[HSE06] monoclinic Mg2SnZnO4 (space group P2/m, monoclinic), at 4 GPa: computed min. direct gap = 2.069 eV
[HSE06] trigonal Ga3AlPAs3 (space group P3m1, trigonal), +2% biaxial strain in the (10-10) plane: computed min. direct gap = 1.518 eV
[HSE06] tetragonal MgZrF6 (space group P4/mmm, tetragonal), +1.6% biaxial strain in the (001) plane: computed min. direct gap = 2.273 eV
[r²SCAN] MgCd3S2Se2 (space group Fmm2): computed min. direct gap = 1.740 eV
[r2SCANh] Ruddlesden-Popper Sr2TiO4 (space group I4/mmm), +0.5% biaxial strain in the (001) plane: computed min. direct gap = 3.377 eV
[GW (G0W0@r2SCAN)] hexagonal GaBN2 (space group P-6m2, hexagonal), at 2 GPa: computed min. direct gap = 3.333 eV
[HSE06] Cs2SCl4Br2 (space group I4/mmm): computed min. direct gap = 3.013 eV, directional harmonic mean hole mass ⟨1/mh*⟩⁻¹ = 1.884 mₑ, arithmetic mean of the Voigt and Reuss shear moduli = 5.31 GPa, aggregate Young's modulus Y (VRH) = 13.39 GPa, stiffness matrix element C11 = 18.78 GPa, stiffness matrix element C12 = 5.07 GPa
[HSE06] tetragonal Ag2CuPTe4 (space group I-4, tetragonal): computed min. direct gap = 0.527 eV
[HSEsol] stannite-type Cu2ZnGeSe4: computed min. direct gap = 0.753 eV; vs lab value: Cu2ZnGeSe4 (I-4): band gap = 1.38 eV (powder, diffuse reflectance)
[GGA-PBEsol] As5P, freestanding sheet, +0.75% biaxial strain in its plane: computed min. direct gap = 0.317 eV
[HSE06] monoclinic BaCaAl4O8 (space group Pm, monoclinic), -2.25% biaxial strain in the (100) plane: computed min. direct gap = 6.310 eV, median energy of optical excitations = 14.16 eV, avg. in-plane stress (+ = tension) = -6.957 GPa
[GGA-PBEsol] monoclinic SrTi3O7 (space group P21/m, monoclinic), +2% uniaxial strain along [100]: computed min. direct gap = 2.759 eV
[AM05] monoclinic Bi2AlS4I (space group C2/m, monoclinic), +2% biaxial strain in the (001) plane, other dimensions held: computed min. direct gap = 1.302 eV
[GW (G0W0@PBE)] RbCaH3 (space group Pm-3m), +0.8% biaxial strain in the (001) plane: computed min. direct gap = 5.850 eV
[HSE06] Hf2OsPdP2 (space group P-4m2): computed min. direct gap = 1.109 eV
[GW (G0W0@HSE06)] monoclinic CdGeI4 (space group C2/m, monoclinic): computed min. direct gap = 3.407 eV
[LDA] chalcopyrite CuGaTe2: computed min. direct gap = 0.428 eV; vs lab value: band gap = 1.2 eV (chalcopyrite, 300 K)
[HSE06] Ag2CdSiS2Se2 (space group C2), +0.8% uniaxial strain along [010]: computed min. direct gap = 1.869 eV, directional harmonic mean hole mass ⟨1/mh*⟩⁻¹ = 1.013 mₑ, strain energy per atom = 0.132 meV/atom, applied uniaxial stress (σ > 0 for tension) = 0.266 GPa
[RS-DDH] orthorhombic perovskite KNbO3, at 2.5 GPa: computed min. direct gap = 4.645 eV
[HSE12] rhombohedral AlB3As4 (space group R3m, rhombohedral), +3% uniaxial strain along [1-100]: computed min. direct gap = 1.611 eV
[HSE06] chalcopyrite CdSiAs2 (space group I-42d): computed min. direct gap = 1.433 eV; vs lab value: band gap = 1.55 eV
[r²SCAN] tetragonal MoWO6 (space group P4mm, tetragonal), -3% biaxial strain in the (001) plane, other dimensions held: computed min. direct gap = 0.458 eV
[evGW@r2SCAN] LiBa4Bi3O12 (space group Im-3m), on the lattice of LiBa4Ta3O12: computed min. direct gap = 2.865 eV, median energy of optical excitations = 10.10 eV
[B3LYP] trigonal LaPtSbO6 (space group P312, trigonal), -0.8% biaxial strain in the (10-10) plane: computed min. direct gap = 4.609 eV
[HSE06+D3] trigonal Sn4TiS4Se6 (space group P3m1, trigonal): computed min. direct gap = 1.148 eV, directional harmonic mean hole mass ⟨1/mh*⟩⁻¹ = 0.284 mₑ
[LDA] C5FeO5 (space group C2/c): computed min. direct gap = 3.634 eV
[HSE06] rhombohedral Ga2AsPO6 (space group R3m, rhombohedral): computed min. direct gap = 4.136 eV
[TM] monoclinic Bi3SbSe2Te4 (space group Pm, monoclinic): computed min. direct gap = 0.294 eV
[HSE06] SrPbSCl2 (space group P2/m): computed min. direct gap = 2.996 eV, directional harmonic mean hole mass ⟨1/mh*⟩⁻¹ = 1.617 mₑ
[WC] wurtzite AlN (space group P63mc), +2.25% shear strain between [11-20] and [1-100]: computed min. direct gap = 4.180 eV; vs lab value: unstrained AlN (P63mc): band gap = 6.02 eV (298 K, direct)
[r2SCAN+rVV10] monoclinic In3Al2Sb3As2 (space group Cm, monoclinic), at 2 GPa: computed min. direct gap = 0.699 eV
[SCAN0] tetragonal Cu2CdO4 (space group I41/a, tetragonal), +3% biaxial strain in the (001) plane: computed min. direct gap = 2.775 eV